Simulation summary

Crystal  Space group  experiment  Functional  Calculated band gap [eV]
monoclinic HfTaO₃N  No. 14  Ta0.5Hf0.5N0.5O1.5 (alloy, P21/c): band gap = 2.27 eV (diffuse reflectance)  r²SCAN  2.7
galena (lead(II) sulfide)  No. 225  band gap = 0.41 eV (bulk)  G0W0 with spin-orbit coupling  0.4
chalcopyrite silver indium telluride  -  band gap = 0.96 eV  G0W0 with spin-orbit coupling  0.8
triclinic Ca₁₅Ge₉O₃₂  No. 1  -  HSE  3.8